First-principles data

[DFT-PBEsol] C (Ia3̄), substitutional aluminum atom (Al_{C}), 1 in 32: theoretical width of the largest electronic gap close to EF = 1.469 eV, theoretical gap between the highest occupied and lowest unoccupied levels = 0.000 eV [experiment: undoped C (diamond, Fd-3m): band gap = 5.4 eV (0 K)]
[HSE06@PBE] BeO₄Zn₃ (I4̄2m): theoretical width of the largest electronic gap close to EF = 3.461 eV, theoretical gap between the highest occupied and lowest unoccupied levels = 3.461 eV
[PBE0@PBE] AlB₂N₃ (Cm), neutral vacancy on the nitrogen sublattice (V_{N}) (next to 2 B), 30-atom cell (remark: doubtful): theoretical width of the largest electronic gap close to EF = 2.207 eV
[r2SCANh] layered LiNbO₂: theoretical width of the largest electronic gap close to EF = 2.433 eV, theoretical gap between the highest occupied and lowest unoccupied levels = 2.433 eV
[DFT-PBEsol] baddeleyite-type NNbO (P2₁/c), phosphorus-on-oxygen substitution (P_{O}), 25% P: theoretical width of the largest electronic gap close to EF = 0.256 eV, theoretical gap between the highest occupied and lowest unoccupied levels = 0.000 eV [experiment: NNbO (P21/c): band gap = 2.1 eV (film)]
[DFT-r2SCAN] W2Mo2Te5Se3 (Cm): theoretical width of the largest electronic gap close to EF = 0.765 eV, theoretical gap between the highest occupied and lowest unoccupied levels = 0.765 eV
[HSE06@PBE] C₂LiNa (Imm2): theoretical width of the largest electronic gap close to EF = 4.686 eV, theoretical gap between the highest occupied and lowest unoccupied levels = 4.686 eV
[DFT-HSE06] GeSSe (Cc), gallium-on-germanium substitution (Ga_{Ge}), 25% Ga: theoretical width of the largest electronic gap close to EF = 1.704 eV, theoretical gap between the highest occupied and lowest unoccupied levels = 0.702 eV, net μ_spin per cell = 0.986 μ_B, largest local magnetic moment (spin contribution) = 0.314 μ_B
[PBE+D3(BJ)] Ga4TeSe3 (P3m1): theoretical width of the largest electronic gap close to EF = 0.441 eV, theoretical gap between the highest occupied and lowest unoccupied levels = 0.441 eV
[HSE06@PBE] Hf3ZrO8 (Pmm2), neutral O vacancy (site 6 of 6), 24-atom cell: theoretical width of the largest electronic gap close to EF = 3.486 eV, theoretical gap between the highest occupied and lowest unoccupied levels = 2.139 eV
[DFT-PBE] rock-salt PbTe: theoretical width of the largest electronic gap close to EF = 0.829 eV, theoretical gap between the highest occupied and lowest unoccupied levels = 0.829 eV [experiment: band gap = 0.3 eV (298 K)]
[HSE06@PBE] Al2AsPO8 (P222), neutral O interstitial, 24-atom cell: theoretical width of the largest electronic gap close to EF = 5.185 eV, theoretical gap between the highest occupied and lowest unoccupied levels = 5.185 eV
[DFT-r2SCAN] MgO, zinc-on-magnesium substitution (Zn_{Mg}), 1 in 16: theoretical width of the largest electronic gap close to EF = 5.204 eV, theoretical gap between the highest occupied and lowest unoccupied levels = 5.204 eV [experiment: undoped MgO (NaCl type, Fm-3m): band gap = 8.0 eV]
[DFT-PBE] Ge₃N₈Si₃ (Imm2), indium-on-germanium substitution (In_{Ge}) (4-fold site), 1 in 6: theoretical width of the largest electronic gap close to EF = 2.370 eV, theoretical gap between the highest occupied and lowest unoccupied levels = 0.000 eV
[DFT-PBEsol] CdMgO₃Zn (P3m1), gallium-on-zinc substitution (Ga_{Zn}), 1 in 4: theoretical width of the largest electronic gap close to EF = 0.784 eV, theoretical gap between the highest occupied and lowest unoccupied levels = 0.000 eV
[DFT-r2SCAN] S₅Se₃W₄ (Pm), vanadium-on-tungsten substitution (site 3 of 4), 25% V: theoretical width of the largest electronic gap close to EF = 0.696 eV, theoretical gap between the highest occupied and lowest unoccupied levels = 0.000 eV
[DFT-HSE06] SnSi3O8 (C2), In substituting for Si (site 1 of 2), 1 in 6: theoretical width of the largest electronic gap close to EF = 4.391 eV, theoretical gap between the highest occupied and lowest unoccupied levels = 0.231 eV, net μ_spin per cell = 1 μ_B, largest local magnetic moment (spin contribution) = 0.273 μ_B
[RPBE] Cu₂GaO₄Sc (P3̄m1), mercury-on-gallium substitution (Hg_{Ga}), 1 in 4: theoretical width of the largest electronic gap close to EF = 1.045 eV, theoretical gap between the highest occupied and lowest unoccupied levels = 0.000 eV
[WC] O₅Ta₂ (Cmmm): theoretical width of the largest electronic gap close to EF = 2.147 eV, theoretical gap between the highest occupied and lowest unoccupied levels = 2.147 eV [experiment: O5Ta2 (phase not stated): band gap = 4.0 eV]
[PBE0+D4] LiCl (Immm), Zn substituting for Li, under +1.5% of biaxial strain in the (110) plane, 1 in 27: theoretical width of the largest electronic gap close to EF = 4.318 eV, theoretical gap between the highest occupied and lowest unoccupied levels = 2.050 eV, net μ_spin per cell = 1 μ_B, largest local magnetic moment (spin contribution) = 0.400 μ_B [experiment: undoped LiCl (rock salt, Fm-3m): band gap = 9.4 eV (mostly low-temperature values)]
[DFT (LDA)] HfSSe, neutral Se vacancy in a sheet, 36-atom cell: theoretical width of the largest electronic gap close to EF = 0.843 eV, theoretical gap between the highest occupied and lowest unoccupied levels = 0.000 eV
[HSE03] Se₃TeW₂ (P3m1), neutral tungsten on the tellurium site (W_{Te}), 24-atom cell: theoretical width of the largest electronic gap close to EF = 0.393 eV, theoretical gap between the highest occupied and lowest unoccupied levels = 0.124 eV
[DFT-r2SCAN] Ge₄N₈SiSn (C2/m), neutral vacancy on the nitrogen sublattice (V_{N}) (next to 3 Ge and 1 Si), 28-atom cell: theoretical width of the largest electronic gap close to EF = 0.341 eV, theoretical gap between the highest occupied and lowest unoccupied levels = 0.000 eV
[PBE+D3(BJ)] GaIn₃SSe₃ (P3m1), antimony-on-sulfur substitution (Sb_{S}), under -3% of biaxial strain in the (0001) plane (on the ordered crystal's own axes), 1 in 4: theoretical width of the largest electronic gap close to EF = 0.714 eV, theoretical gap between the highest occupied and lowest unoccupied levels = 0.000 eV